According to PET-OMat-S (machine-learned potential), 4H-germanium (space group #194) has a cell volume per atom of 24.0 Å³/atom. As measured, Ge (Fd-3m) has a volume of 22.63 Å³/atom (298 K, diffraction). According to PW91, fluorite-type CoSi2 (space group Fm-3m) has a C44 of 85.50 GPa. Experiment gives it a C44 of 84 GPa (single crystal, 298 K, ultrasonic). According to PET-OMAD-S (machine-learned potential), ordered Hf₀.₂₅Zr₀.₇₅O₂ (space group #38) has a cell volume per atom of 11.0 Å³/atom. According to SevenNet-l3i5 (machine-learned potential), ordered Sn₁.₅Ge₁.₅N₄ (space group #174) (-1% (0001) biaxial strain) has a strain energy per atom of 2.240 meV/atom and a direction-averaged in-plane stress σip (positive for tension) of -2.393 GPa. At the HSE06 level, an atomically thin sheet of barium tin oxide BaSnO₂ shows a theoretical smallest direct gap of 1.672 eV. According to TASK, SnPbSeTe (space group #31) (3 GPa) has an electron effective mass m* of 0.20 m₀. At the PBEsol level, α-quartz-type ferric orthophosphate (space group #152) (-1% (112̄0) biaxial strain) (remark: not the ground state) shows a lattice strain Δd/d0 of the (112̄0) planes of 0.496 %. At the PBEsol+D3(BJ) level, ordered In₀.₅Ga₀.₅Se₀.₅Te₀.₅ (space group #187) shows a reciprocal of the direction-averaged inverse hole effective mass of 0.113 m₀.